AsCa₄CsO₃ in P-6m2 by PBE0@PBE -> calculated band gap 2.93 eV
intermetallic SrCoSn in Pnma by DFT-PBE -> net moment 0.12 μB/atom
intermetallic AuAgMg₂ in Fm-3m by DFT-PBE -> volume 18.1 Å³/atom
lanthanum manganese iron germanide LaMnFeGe₂ in I-4m2, +4.5% [110] uniaxial strain by DFT-PBE (remark: doubtful) -> net moment 0.33 μB/atom
TaWS3Se, sheet by DFT-PBEsol (remark: doubtful) -> work function 5.66 eV
sodium silver telluride Na₅AgTe₃ in P-62m by DFT-PBEsol -> volume 32.2 Å³/atom
zinc gallium oxide Zn₃Ga₂O₆ in R3m by DFT-r2SCAN (remark: doubtful: it includes the strain energy of another functional's geometry) -> energy of formation -1.83 eV/atom
magnesium tin oxide MgSnO₂ in P4mm by DFT (LDA) -> energy of formation -2.08 eV/atom
In5GaN6 in R3 by SevenNet-l3i5 (machine-learned potential) -> volume 15.3 Å³/atom
ordered Sn₁.₅Ge₁.₅N₄ in R3 by PET-MAD-S 1.6 (machine-learned potential) -> volume 13.2 Å³/atom
yttrium scandate (YScO₃) in P6₃/mmc, under biaxial strain of +3% in the (0001) plane by DFT-PBE (remark: doubtful) -> hole mass (harmonic mean over directions) 0.940 m_e
lithium strontium vanadium fluoride LiSrV₂F₁₁ in I4/m by PBE+U -> net moment 0.00 μB/atom
ordered Sn₀.₂₅Ge₀.₇₅O₂ in Pmmm, +3% biaxial strain in (001), no Poisson relaxation by DFT-PBE -> energy relative to the unstrained cell 31.08 meV/atom, mean in-plane stress, positive in tension 14.78 GPa
CuTe, sheet, +1.5% biaxial strain in its plane by DFT-PBE -> density of states within about 0.2 eV of the Fermi level 0.377 states/eV per atom, mean in-plane stress, positive in tension 0.843 N/m
BrSbSn₂ in P-6m2 by PET-OMAD-S (machine-learned potential) -> elastic constant C44 15.98 GPa, Poisson's ratio (Hill average) 0.375, longitudinal speed of sound in a polycrystal 2.907 km/s, transverse speed of sound in a polycrystal 1.302 km/s, elastic Debye temperature 139.4 K
ordered MoSe₁.₂₅Te₀.₇₅ in P3m1, under biaxial strain of +2.4% in the (0001) plane by PBE+D3(BJ) -> energy relative to the unstrained cell 13.65 meV/atom, mean in-plane stress, positive in tension 4.305 GPa
GeSi4C5 in R3m by PET-OMat-S (machine-learned potential) -> energy of formation -0.13 eV/atom
Cu3TeS3Cl in R3m by DFT-PBE (remark: without LO-TO splitting) -> top optical phonon 334 cm-1; vs lab value: highest zone-centre phonon 359 cm⁻¹ (powder, Raman)
ClH₂Sc in P6/mmm by PET-OMAD-S (machine-learned potential) -> lowest optical phonon at the zone centre (negative if imaginary) 26.32 cm⁻¹
strontium tin sulfide SrSnS₃ in R3m by DFT (LDA) -> calculated band gap 0.30 eV
tantalum niobium carbide TaNb₂C₃ in Immm, shear strain of +4.5% between the [010] and [100] directions by DFT-r2SCAN -> density of states within about 0.2 eV of the Fermi level 0.321 states/eV per atom, energy relative to the unstrained cell 12.61 meV/atom, shear stress 8.148 GPa
HfPtS₂Se₂, 2D slab by DFT-r2SCAN -> calculated smallest direct gap 1.227 eV
zirconium nitride (ZrN) in P-6m2 by DFT-PBEsol -> volume 12.1 Å³/atom; vs lab value: ZrN (Fm-3m): volume 11.99 Å³/atom (diffraction)
SnBiSbS4, sheet by DFT-PBEsol -> mean distance to the nearest neighbour 2.754 Å, height between the outermost atoms 9.895 Å, lattice constant a 3.953 Å, mean distance from the S site to its first shell of neighbours 2.820 Å